Computed values

Task: estimate the MACE-MPA-0 (machine-learned potential) result for Co8 Nb3 Ti1 [P4̄m2] (remark: without LO-TO splitting).
Answer: ω_max(Γ) 331 1/cm

Q: What does PBE+D3(BJ) give for 1T-platinum(IV) selenide [P3̄m1]?
A: The ρ_calc is 9.906 g/cm3, the mean nearest-neighbor separation is 2.527 Å, the a is 3.772 Å, the cell length c is 4.801 Å and the mean bond length between the Se site and its 3 nearest neighbours is 2.527 Å.
Experimentally, it has a density of 9.53 g/cm³ and a = 3.727 Å (1T bulk).

Q: What does r2SCAN give for B6 Mn4 O15 [P1]?
A: The maximum local spin moment is 3.800 μ_B.

Task: estimate the rev-vdW-DF2 result for antimony(III) iodide (SbI₃) [R3̄] (on the lattice of AsI3).
Answer: directional harmonic mean hole mass ⟨1/mh*⟩⁻¹ 0.719 m_e

Task: estimate the MACE-MPA-0 (machine-learned potential) result for Mo1 Nb1 [Cmmm] (-2% biaxial strain in the (001) plane) (remark: without LO-TO splitting).
Answer: ω_max(Γ) 228 1/cm

Q: What does PBE give for Pb2TiSnO6 [Pmm2]?
A: The calculated energy band gap is 1.89 eV.

Q: What does LDA give for RuNi [R-3m]?
A: The average DOS within approximately ±0.2 eV of the Fermi level is 1.252 states/eV per atom and the mean Fermi velocity ⟨vF⟩ is 3.882 10⁵ m/s.

Q: What does LDA give for MgZn3Se4 [R3m]?
A: The CBM effective mass is 0.10 m_e.